First-principles data

HSE06 with spin-orbit coupling where it matters, at 300 K gives indium monosulfide (Pnnm) a hole density-of-states effective mass (HSE06) of 1.97 mₑ.
Boltzmann equation in PET-OMat, on a structure that the potential relaxed and DFT didn't gives SrCaCo2N2 (Pmma) (temperature: 300) a mean LTC at 300 K (phonon Boltzmann equation, machine-learned force field) of 18.64 W m-1 K-1, a lattice contribution to the thermal conductivity at 300 K, maximum over all directions (Boltzmann transport, machine-learnt potential) of 45.96 W m-1 K-1, a LTC in the most thermally resistive direction at 300 K from the phonon Boltzmann equation with MLIP force constants of 4.16 W m-1 K-1, a ratio of largest to smallest principal lattice thermal conductivity at 300 K from the phonon Boltzmann equation with a machine-learnt potential of 11.05, an average isotopically pure lattice thermal conductivity at 300 K (BTE, machine-learning potential) of 18.90 W m-1 K-1 and an average phonon linewidth-to-frequency ratio at 300 K from the Boltzmann transport equation with a machine-learned interatomic potential of 1.29 %.
r²SCAN predicts that Hf₆CI₁₂ (R3̄) has a ΔH_f of -0.98 eV per atom.
r2SCAN+U gives Mo₂V₂O₁₁ (P1̄) a calculated min. direct gap of 1.86 eV.
r2SCAN+DMFT at 600 K with a fixed double counting, paramagnetic, with an assumed rate for phonons predicts that Al₃Ni₂Mn (Cmmm) (remark: with mostly assumed scattering) has a ρ_DMFT(600 K) of 64 μΩ cm.
derived from HSE06 and from r2SCAN's bands fitted to HSE06's (with spin-orbit coupling) gives SnIn₂MgO₆ (Ibca) (temperature: 300, bands: hse06, carriers: electrons, doping: 19) a calculated SOC-corrected band gap of 3.16 eV.
HSE06 with spin-orbit coupling predicts that germanium monoselenide (Cmcm) has a ΔE_g (smallest vertical gap minus band gap, HSE06 with SOC) of 0.31 eV and a decrease in the HSE06 bandgap on including SOC of 0.02 eV.
r²SCAN predicts that the (21-31) surface of Y3ZrO6 (R-3) (remark: may be polar) has a surface energy per unit area of 1.11 J m-2.
r²SCAN predicts that Sr2Bi2MgTi3O12 (C2) has a magnetization M of 0.00 μB/atom.
r²SCAN predicts that ZnTiN2 (P3m1) has an atomic volume of 10.6 Å³ per atom.
r²SCAN gives ordered Zn₂Ga₀.₅Al₀.₅ (P3̄m1) a magnetization M of 0.00 μB/atom.
HSE06 predicts that (O2)SbF6 (C2/m) has a calculated min. direct gap of 2.78 eV.
HSE06 predicts that LaSbSiO₆ (P312) has a magnetization M of 0.00 μB/atom.
r²SCAN gives GeWO₄ (C2/m) a ΔH_f of -1.94 eV per atom.
HSE06 predicts that Cs₂KScB₂O₆ (P2₁) (temperature: 300) has a HSE06 BTE lattice thermal conductivity κ_L in the best-conducting direction at 300 K of 0.70 W m-1 K-1, a κ_L,avg (300 K, isotopically pure, BTE, HSE06) of 0.62 W m-1 K-1, a 4ph share of the total scattering rate of heat-carrying phonons at 300 K (HSE06 phonon BTE) of 26.9 %, a MFP below which phonons contribute 50% of κ_lat at 300 K (HSE06, BTE) of 11.9 nm, a HSE06 lattice thermal conductivity in the a direction at 300 K from the phonon BTE of 0.61 W m-1 K-1 and a b-axis lattice thermal conductivity at 300 K (HSE06, phonon BTE) of 0.70 W m-1 K-1.
r²SCAN gives Hf₆MgY₂O₁₆ (R3̄) a ΔH_f of -3.72 eV per atom.
r2SCAN+rVV10 predicts that the lithium tetraselenophosphate(120) surface (Pmn2₁) has a surface energy per unit area of 0.32 J m-2.
r2SCAN+rVV10 predicts that the ordered Cd₀.₅Zn₀.₅Sb₂(010) surface (F222) has a surface energy per unit area of 0.49 J m-2.
PBEsol predicts that Hf₆Sc₈ZnN₁₅ (C2/m) (wavelength: 633, thickness: 10) has a ΔR between polarizations at 633 nm of 30 points and a CIELAB a* − b* of 18.
r2SCAN+rVV10 gives Bi₂CaBa₂ (Pnma) a shear modulus of 16 GPa and an E of 40 GPa.
r²SCAN predicts that cesium hexafluorotantalate(V) (R3̄) has a D_calc of 4.90 g/cc, a ΔE vs. competing phases of -64 meV/atom and an E_coh of 5.28 eV per atom.
r²SCAN gives ZnAl2SiN4 (Pmn21) a compression modulus of 212 GPa.
r2SCAN+rVV10 gives the TlSe-type In₀.₅Ga₀.₅Se(110) surface a surface energy per unit area of 0.26 J m-2.
r²SCAN gives gamma-molybdenum monocarbide (P6̄m2) (spin-orbit: if heavy) a phonon-limited resistivity at 300 K along the most conductive direction (r2SCAN, with any spin-orbit correction) of 7.78 μΩ cm, a maximum-to-minimum directional resistivity ratio from r2SCAN with any spin-orbit coupling correction of 1.30, a ρ_ph(77 K) from Ziman's formula (r2SCAN, with any SOC correction) of 0.33 μΩ cm, a temperature coefficient of the phonon-limited resistivity at 300 K (r2SCAN, with any spin-orbit correction) of 0.543 % per K, a r2SCAN Drude scattering time τ of electrons at 300 K, including any SOC correction of 33.4 fs and a r²SCAN intraband plasma frequency with spin-orbit coupling correction, if any of 4.17 eV.
Boltzmann equation in PET-MAD, on a structure that the potential relaxed and DFT didn't gives trisodium vanadate (Pmn2₁) (temperature: 300) a coherence fraction κ_C/κ_L at 300 K (MLIP, BTE) of 14.03 %, a Γ_4ph/Γ_total of heat-carrying modes (300 K, BTE, ML potential) of 19.2 %, a thermal-conductivity-weighted median phonon mean free path at 300 K from the BTE with a machine-learning interatomic potential of 18.0 nm, a phonon thermal conductivity along a at 300 K from the BTE with MLIP force constants of 3.57 W m-1 K-1, a lattice thermal conductivity along the b axis at 300 K from the Boltzmann transport equation with a machine-learning potential of 2.54 W m-1 K-1 and a c-axis lattice thermal conductivity at 300 K from the Boltzmann transport equation with a machine-learned potential of 3.73 W m-1 K-1.
r2SCANh predicts that SnCdK₂TeSeS₂ (Cm) (remark: without LO-TO splitting) has an ω_max(Γ) of 340 cm^-1.
HSEsol gives Ga3AlP4 (Pmn21) a total (electronic + ionic) dielectric constant of 10.5.
r²SCAN gives the V₃Bi₂Cs₃O₁₂(101̄7) surface (R3c) (remark: perhaps lowered by a distortion) a surface energy per unit area of 0.18 J m-2.
GW (G0W0 from r2SCAN) gives γ-gallium(II) selenide (R3m) (start: r²SCAN) a calculated band gap of 2.10 eV. Experimentally, it has a band gap of 2.0 eV.
r²SCAN gives AgCs₃ (P6̄2m) an atomic volume of 85.3 Å³ per atom.
phonons alone in r2SCAN, at 300 K gives Li4B3C5 (P63/mmc) an electron MFP at 300 K from r²SCAN of 41.8 nm.
r²SCAN gives In₂ZnAs₂Br₂ (Pmn2₁) a magnetization M of 0.00 μB/atom.